Task: estimate the DFT (LDA) result for Cd (space group R-3m) (remark: doubtful).
Answer: Fermi-surface average of v_F 13.94 10⁵ m/s

Q: What does DFT (PBEsol) give for Ag3Sb (space group Pmm2)?
A: The a is 3.152 Å, the unit-cell edge length b is 4.686 Å, the lattice constant c is 5.105 Å, the crystallographic density D_x is 9.808 g/cm^3 and the mean nearest-neighbor separation is 2.901 Å.
In the lab, it shows a = 3.008, b = 4.828, c = 5.214 Å (on the paper's own axes) and a density of 9.74 g/cm³ (dyscrasite).

Task: estimate the DFT (PBEsol) result for Pt2NiCu3 (space group P-3m1) (-2% biaxial strain in the (0001) plane).
Answer: net magnetization 0.14 μ_B/atom

Q: What does mBJ give for NiWO4 (space group P2/c) (+0.75% biaxial strain in the (001) plane)?
A: The net magnetization is 0.33 μ_B/atom.

Q: What does DFT (PBE) give for AlBNAs (space group R3m) (-2.25% biaxial strain in the (0001) plane)?
A: The ΔE vs. the undeformed cell is 15.80 meV/atom and the avg. in-plane stress (+ = tension) is -9.308 GPa.

Task: estimate the DFT (PBEsol) result for CoNi4Cu5 (space group P-6m2) (pressure: 5 GPa).
Answer: a 2.446 Å, lattice constant c 20.37 Å, crystallographic density D_x 9.614 g/cm^3, mean nearest-neighbor separation 2.446 Å, shortest Co–neighbor distance in the first coordination shell 2.446 Å and maximum first-shell bond length around cobalt 2.495 Å

Task: estimate the PBEsol+D3(BJ) result for Mg3Sb2 (space group P-3m1) (+1% biaxial strain in the (11-20) plane).
Answer: ΔE vs. the undeformed cell 1.280 meV/atom and avg. in-plane stress (+ = tension) 0.813 GPa

Task: estimate the Tersoff (force field) result for 51R-carborundum (ε_biax = +2% in the (0001) plane).
Answer: cell volume per atom 10.5 Å3/atom
Measurements on unstrained SiC (51-layer polytype, R3m) find a volume of 10.34 Å³/atom (diffraction).